Computed values

CaCu5-type LaNi5 by DFT-PBEsol => net magnetization 0.21 μ_B/atom
CdNiCl4 [C2/m, monoclinic] by LDA+U => net magnetization 0.33 μ_B/atom
Sr2ZrRuO6 [I4/m, tetragonal] by DFT-PBEsol => net magnetization 0.20 μ_B/atom
ZrTaCoSi2 [I-4m2, tetragonal], biaxially strained by -1% in the (001) plane by DFT-PBEsol => net magnetization 0.32 μ_B/atom
Fe2Co3Pt [Cmmm, orthorhombic] by DFT-PBEsol => net magnetization 1.81 μ_B/atom
MoCr3O8 [P2/m, monoclinic] by revPBE => net magnetization 0.59 μ_B/atom
Mn6SnGeC2 [P4/mmm, tetragonal] by PW91 => net magnetization 0.59 μ_B/atom [experiment: MnSn0.166667Ge0.166667C0.333333 (alloy, Pm-3m): saturation moment per atom = 0.144 μB (1.8 K, isothermal magnetization M(H))]
Co3Cu2 [Immm, orthorhombic] by DFT (LDA) => net magnetization 0.87 μ_B/atom
FeS [R-3m, rhombohedral] by DFT-PBE => net magnetization 0.00 μ_B/atom
MnCoC2O6 [R-3, rhombohedral] by HSE03 => net magnetization 0.20 μ_B/atom
tetragonal Fe2As [P4/nmm, tetragonal], biaxially strained by +1.5% in the (001) plane by DFT-PBE => net magnetization 1.12 μ_B/atom
MnNi [Amm2, orthorhombic], uniaxially strained by +3% along [010], zero transverse strain by optB88-vdW => net magnetization 0.00 μ_B/atom
Ag2Mn3NbO8 [C2/m, monoclinic] by PBE+U => net magnetization 0.28 μ_B/atom
TiYTa2O8 [C2] by DFT-PBEsol => net magnetization 0.08 μ_B/atom
MoAsF [P-6m2, hexagonal] by PBE+D3(BJ) => net magnetization 0.12 μ_B/atom
Cr2Te3 [R-3, rhombohedral], uniaxially strained by +3.6% along [0001], zero transverse strain by DFT (LDA) => net magnetization 0.02 μ_B/atom [experiment: unstrained CrTe1.5 (alloy, P-31c): saturation moment per atom = 0.72 μB (5 K, magnetisation isotherm)]
NaFeHf2O6 [Amm2, orthorhombic] by DFT-r2SCAN (remark: not the ground state) => net magnetization 0.50 μ_B/atom
cubic double perovskite Sr2NiWO6 by LDA+U => net magnetization 0.20 μ_B/atom
Li7Mn4CoO12 [C2] by PBE0 (remark: not the ground state) => net magnetization 0.58 μ_B/atom
FeGe2 [Fmmm, orthorhombic], biaxially strained by -2% in the (001) plane by DFT-PBEsol => net magnetization 0.00 μ_B/atom
Fe3Co2Ni [P4/mmm, tetragonal] by DFT-PBEsol => net magnetization 2.09 μ_B/atom
O'3-NaNiO2 [C2/m, monoclinic] by WC => net magnetization 0.25 μ_B/atom
FeAl2F9 [P-3m1], +2% biaxial strain in the (0001) plane by DFT-PBE => net magnetization 0.42 μ_B/atom
ZrVN2 [P4/mmm, tetragonal], +2.25% [110] uniaxial strain by revTPSS => net magnetization 0.39 μ_B/atom
MnTiO2Br2 [Pmm2, orthorhombic] by rev-vdW-DF2 => net magnetization 0.83 μ_B/atom
Mn [I4/mmm, tetragonal] by DFT-r2SCAN => net magnetization 0.00 μ_B/atom
Sr2TiFeO6 [Fm-3m], +1.5% uniaxial strain along [110] by DFT-r2SCAN (remark: doubtful) => net magnetization 0.40 μ_B/atom
RuAg [Cmmm, orthorhombic] by DFT-r2SCAN (remark: doubtful) => net magnetization 0.67 μ_B/atom
CrMoC [P3m1, trigonal], cell parameters taken from HfMoC by DFT-PBEsol => net magnetization 0.39 μ_B/atom
CsCl-type FeRh, biaxially strained by -3% in the (001) plane by DFT-PBEsol => net magnetization 2.07 μ_B/atom [experiment: unstrained FeRh (CsCl-type, Pm-3m): saturation moment per atom = 1.85 μB (polycrystal, 52.0 at.% Rh; high-temperature ferromagnetic phase, extrapolated to 0 K, magnetization)]
NiAs-type CrSb by DFT (LDA) => net magnetization 1.14 μ_B/atom
La2RuAlO6 [R-3, rhombohedral] by LDA (VWN) => net magnetization 0.09 μ_B/atom